Simulation summary

## Nb5W (Cmmm)
r2SCAN-L results
cell volume per atom: 17.7 A^3/atom

## CaFeMnP2 (I-4m2)
HSE06 results
cell volume per atom: 14.6 A^3/atom

## LaYSbTe (R3m)
r2SCAN results
cell volume per atom: 32.2 A^3/atom

## KCoSe2 (R3m)
mBEEF results
cell volume per atom: 21.5 A^3/atom

## KSbTe2 (P4mm)
sX-LDA results
cell volume per atom: 36.9 A^3/atom

## Ba2PCl (R-3m)
LDA results
cell volume per atom: 32.8 A^3/atom
observed: volume 35.15 Å³/atom (diffraction)

## HfPd3 (Pm-3m)
SCAN results
cell volume per atom: 15.5 A^3/atom
observed: HfPd3 (P63/mmc): volume 15.57 Å³/atom (diffraction)

## Heusler NbCo2Al (Fm-3m), -0.8% biaxial strain in the (001) plane
PBEsol results
cell volume per atom: 12.7 A^3/atom

## indium(I) sulfide (Cmcm), -4.5% biaxial strain in the (001) plane
HSE12s results
cell volume per atom: 22.8 A^3/atom

## Cu2InAlS4 (I-42m), -4.5% uniaxial strain along [001]
AM05 results
cell volume per atom: 19.2 A^3/atom

## TaWSe3Te (P3m1)
rVV10 results
cell volume per atom: 23.4 A^3/atom

## V2Sn (I4/mmm)
r2SCAN results
cell volume per atom: 15.7 A^3/atom